Computed values

Ba2PdAg3Bi4 (P-4m2, No. 115), magnesium dopant on a silver site (4-fold site), 16.7% Mg / r2SCAN (remark: doubtful) / density of states within about 0.4 eV of the Fermi level: 0.347 states/eV per atom
cesium iodate (CsIO3) (Pmn2_1, No. 31) / r2SCAN / volume: 20.6 Å³ per atom; vs observed: CsIO3 (R3m): volume = 20.37 Å³/atom (296 K, diffraction)
WSnS4, two-dimensional crystal / PBEsol (remark: doubtful) / density of states within about 0.4 eV of the Fermi level: 0.320 states/eV per atom
L12 VPt3, aluminum dopant on a platinum site, 1 in 24 / PET-OMat-S (machine-learned potential) / substitution energy: -0.92 eV
Sn5Ge3Si4 (Pm, No. 6), neutral silicon-on-tin antisite (site 5 of 5), 24-atom cell / PBEsol / density of states within about 0.4 eV of the Fermi level: 0.112 states/eV per atom
LaYNi2O5 (Pm, No. 6) / r2SCAN / volume: 12.3 Å³ per atom
tin sesquiselenide (Sn2Se3) (R-3m, No. 166), two-dimensional crystal, 2 layers / LDA / calculated band gap: 0.00 eV
PbHfO3 (Ima2), neutral O vacancy (2-fold site), 30-atom cell / HSE06 / calculated widest gap near the Fermi level: 2.709 eV / calculated gap between filled and empty levels: 0.000 eV; vs observed: undoped PbHfO3 (perovskite, Pbam): band gap = 3.4 eV (optical measurement)
La2PtAs2 (P63/mmc) / r2SCAN+D3(BJ)-ATM+SOC / calculated band gap: 0.00 eV
CsHgBrI2 (100) (P2_1/m, No. 11), 7.8 Å film / TASK / electron affinity: 2.91 eV
Ba2Ag4Bi3Sb (P-4m2, No. 115), neutral vacant barium site, 30-atom cell / HSE06 / density of states within about 0.4 eV of the Fermi level: 0.358 states/eV per atom
NaIrPb2O6 (R3), neutral H interstitial, 40-atom cell / r2SCAN+SOC / density of states within about 0.4 eV of the Fermi level: 0.335 states/eV per atom